Computed values

Within PBEsol, CsTiSe₂ (C2/c, #15) (-3% biaxial strain in the (100) plane) is found to have a volume of 33.0 Å3/atom.

Within r2SCAN, CoPd₃ (R3̄m, #166) is found to have a volume of 14.1 Å3/atom.

Within HSE06, MnRu₂Ga (R3̄m, #166) (-1.5% biaxial strain in the (10-10) plane) is found to have a volume of 13.1 Å3/atom.

SiC₂N₄ (Pn3̄m, #224) (+1.2% biaxial strain in the (111) plane) was studied in HSE06, where its volume equals 20.8 Å3/atom.

Within B3PW91, Mg3S2Te (Immm) is found to have a volume of 20.6 Å3/atom.

MgScIr4 (F-43m) was studied in PET-OMat-S (machine-learned potential), where its volume equals 16.8 Å3/atom.

C₃I₃N₃ (R3̄c, #167) was studied in rVV10, where its volume equals 21.4 Å3/atom.

ordered In₀.₂₅Ga₀.₇₅N (R3m, #160) was studied in r2SCAN, where its volume equals 12.4 Å3/atom.

AgSO₄ (I4̄, #82) was studied in rMS-RPBEl (remark: doubtful: it relaxed to a cell whose proportions differ from the given one's by over 8%), where its volume equals 15.8 Å3/atom.

Within PBEsol, KFeO3 (Pm-3m) (spins parallel) is found to have a volume of 10.8 Å3/atom.

MoPtPdSi₃ (P4mm, #99) (at 20 GPa) was studied in r2SCAN, where its volume equals 12.9 Å3/atom.

Pt₂CoAl₂ (I4/mmm, #139) was studied in r2SCAN, where its volume equals 14.3 Å3/atom.

Within BEEF-vdW, Cs₃Rb₂CuBiSb (R3m, #160) is found to have a volume of 47.0 Å3/atom.

Re₅Ni (P4/mmm, #123) was studied in PBEsol, where its volume equals 13.9 Å3/atom.

stannite Cu2ZnSiS4 (I-42m) was studied in HSE06, where its volume equals 18.2 Å3/atom. Experimentally, Cu2ZnSiS4 (Pmn21) has a volume of 18.26 Å³/atom (296 K, diffraction).

ordered Zr₀.₅Ti₀.₅O₂ (P4̄2₁m, #113) (-1% uniaxial strain along [001]) was studied in r2SCAN+rVV10, where its volume equals 11.5 Å3/atom.

Ti₅Ir₆Al (Immm, #71) was studied in HSE12, where its volume equals 14.5 Å3/atom.

Zn₂PbAs₃ (Cm, #8) was studied in r2SCAN, where its volume equals 24.9 Å3/atom.

AsSeBr (P3m1) was studied in rev-vdW-DF2, where its volume equals 25.8 Å3/atom.

KNaBeGeCl₆ (R3, #146) (-1% biaxial strain in the (0001) plane) was studied in HSE06, where its volume equals 29.3 Å3/atom.

Ge5Si5C4 (R3m) (at 6 GPa) was studied in r2SCAN, where its volume equals 14.4 Å3/atom.

Within HSE06, ScPt5Sb (P4/mmm) is found to have a volume of 17.1 Å3/atom.

MoN (Pnma, #62) (-1.6% uniaxial strain along [001]) was studied in r2SCAN, where its volume equals 10.0 Å3/atom. In the lab, unstrained MoN (P63mc) shows a volume of 10.01 Å³/atom (diffraction).

LiMoPO (Pmma, #51) (+2.4% biaxial strain in the (100) plane) was studied in PET-MAD-S 1.6 (machine-learned potential), where its volume equals 14.8 Å3/atom.

Within rev-vdW-DF2, cinnabar (HgS) (P3₂21, #154) is found to have a volume of 24.1 Å3/atom. As measured, HgS (P3221) has a volume of 23.55 Å³/atom (diffraction).

Within PBEsol, Ga2AsPO6 (R3m) is found to have a volume of 12.4 Å3/atom.

Within r2SCAN+D3(BJ), NbPtS₂TeSe (P1, #1) is found to have a volume of 21.9 Å3/atom.

NbW₃S₇Se (P3m1, #156) was studied in GFN1-xTB (tight binding) (remark: doubtful: it relaxed to a cell whose proportions differ from the given one's by over 8%), where its volume equals 17.0 Å3/atom.

Nb₁₀V (C2/m, #12) was studied in HSE06, where its volume equals 17.5 Å3/atom.

Sr₂Zr₂N₅ (P4/mmm, #123) was studied in r2SCAN, where its volume equals 16.4 Å3/atom.

Ba₂RhPdSn₄ (Amm2, #38) (+1.5% biaxial strain in the (100) plane) was studied in SevenNet-0 (machine-learned potential), where its volume equals 28.1 Å3/atom.

MgZrPd2 (I4mm) was studied in PBEsol, where its volume equals 17.2 Å3/atom.